| Compound | Space group | Case | Theory | Remark | Result | experiment |
|---|---|---|---|---|---|---|
| trigonal GeSi5 | P3m1 | - | GW (G₀W₀@PBE) | - | calculated minimum direct band gap 1.892 eV | - |
| hexagonal Cr6InP4 | P-6m2 | - | DFT (PBE) | - | cell length a 7.197 Å; unit-cell parameter c 3.141 Å | - |
| orthorhombic TaAlF5 | Immm | +4.5% biaxial strain in the (001) plane, other dimensions held | PBE+D3(BJ) | - | near-Fermi-level density of states (DOS, window half-width ≈ 0.2 eV) 1.004 states/eV per atom; E_strain 20.81 meV/atom; mean in-plane stress (negative in compression) 4.769 GPa | - |
| orthorhombic ordered In0.5Al0.5N | Pmn21 | at 6 GPa | HSE03 | - | calculated energy band gap 2.00 eV | In0.5Al0.5N (alloy, wurtzite, P63mc): optical gap 2.56 eV (film, sputtered on sapphire, degenerate n-type 10^20-10^21 cm-3, Burstein-Moss shifted) |
| trirutile MgTa2O6 | - | -1.6% uniaxial strain along [001] | HSE06@PBE | - | calculated energy band gap 4.80 eV | unstrained MgTa2O6 (P42/mnm): band gap 4.28 eV (absorption edge in optical transmission) |
| BaPbSn2O6 | I4mm | - | PW91 | doubtful: it includes the strain energy of another functional's geometry | ΔHf -1.80 eV/atom | - |
| InGaN2 | P-4m2 | +1% uniaxial strain along [110] | PBE+D4 | - | E_strain 0.432 meV/atom; uniaxial normal stress (compression negative) 1.131 GPa | - |
| Y2ScInN4 | R-3m | - | MACE-MPA-0 (machine-learned potential) | without LO-TO splitting | ω_max(Γ) 550 cm^-1 | - |
| tetragonal HfNbCN | P4/mmm | - | PET-MAD-S 1.6 (machine-learned potential) | without LO-TO splitting | ω_max(Γ) 596 cm^-1 | - |
| orthorhombic ordered Mg0.4Hg0.6S | Imm2 | - | SevenNet-l3i5 (machine-learned potential) | - | GH 14.99 GPa; E_Hill 40.62 GPa; Poisson's ratio from the Hill-averaged bulk and shear moduli 0.355; longitudinal sound velocity vl (polycrystalline) 3.552 km/s; vt (polycrystal) 1.685 km/s; θD from elastic constants 191.8 K | - |
| tetragonal Cd2ZnSe3 | I-4m2 | - | AM05 | - | calculated energy band gap 0.72 eV | Cd2ZnSe3 (alloy, P63mc): band gap 1.99 eV (295 K, photoluminescence) |
| rhombohedral MoAsBr | R3m | at 1 GPa | PET-MAD-S 1.6+D3(BJ) (machine-learned potential) | - | average volume per atom 20.2 Å3/atom | - |
| rhombohedral Bi2MnFeO6 | R3 | +1% biaxial strain in the (0001) plane | DFT (PBEsol) | - | average volume per atom 11.8 Å3/atom | - |
| spinel LiTi2O4 | Fd-3m | - | TPSS | - | calculated energy band gap 0.00 eV | - |
| Li4NCl | R-3m | -1% biaxial strain in the (0001) plane | WC | - | effective mass of electrons 0.42 m₀ | - |
| monoclinic Pt3NiGeSi3 | Pm | - | DFT (PBE) | - | average volume per atom 15.0 Å3/atom | - |
| monoclinic PdPtGeSi | Pm | at 10 GPa | r2SCAN+rVV10+SOC | - | D(EF) 0.237 states/eV per atom | - |
| monoclinic IrPtGeSi | Pm | +3% biaxial strain in the (001) plane | DFT (PBE) | - | average volume per atom 16.1 Å3/atom | - |
| cubic K2SiF6 | - | +1.5% uniaxial strain along [111] | DFT (PBEsol) | - | average volume per atom 14.8 Å3/atom | unstrained K2SiF6 (Fm-3m): volume 14.99 Å³/atom (diffraction) |
| CaHfO2S | P4/mmm | - | PBE0@PBE | - | calculated minimum direct band gap 4.936 eV | - |
| orthorhombic Ru3Cu2NiAl6 | Cmmm | -3.6% uniaxial strain along [010] | rev-vdW-DF2 | - | near-Fermi-level density of states (DOS, window half-width ≈ 0.4 eV) 0.310 states/eV per atom | - |
| NbTiSe3Te | P3m1 | - | r2SCAN+rVV10 | - | average volume per atom 23.3 Å3/atom | - |
| cubic Ni2AlO4 | Fd-3m | - | DFT (PBEsol) | - | density ρ 5.289 g/cc; mean nearest-neighbour (NN) spacing 1.854 Å; cell length a 8.059 Å; ⟨dNN⟩ (Ni site, 6-fold coordination) 1.981 Å | - |
| orthorhombic Ge2BiSb3Se8 | C222 | - | MACE-MPA-0 (machine-learned potential) | - | ΔHf -0.18 eV/atom | - |
| HfZrO4 | Cmmm | - | PW91 | - | hole eff. mass (directional harmonic avg.) 2.041 m₀ | - |
| rhombohedral CrNbCSi | R3m | at 1.5 GPa | MACE-MPA-0 (machine-learned potential) | - | average volume per atom 12.3 Å3/atom | - |
| trigonal Ba2CaHf3O9 | P-3m1 | - | DFT (PBEsol) | - | average volume per atom 14.1 Å3/atom | - |
| cubic Ca2SnZrO6 | Fm-3m | - | rSCAN | - | calculated minimum direct band gap 4.560 eV | - |
| Au2In3Sn | R3m | - | PET-OMAD-S (machine-learned potential) | - | ΔHf -0.22 eV/atom | - |
| cubic Zr4Co7Ge6 | Im-3m | +3% uniaxial strain along [001] | MACE-MPA-0 (machine-learned potential) | - | average volume per atom 14.8 Å3/atom | - |
| monoclinic Na2Cu4S3 | C2/m | +1.2% biaxial strain in the (010) plane | r2SCAN meta-GGA | doubtful: the gap is so narrow that the bands may be crossed or inverted | calculated energy band gap 0.04 eV | - |
| cubic perovskite CsPbBr3 | - | -2.4% uniaxial strain along [111] | r2SCAN meta-GGA | without LO-TO splitting | ω_max(Γ) 89 cm^-1 | - |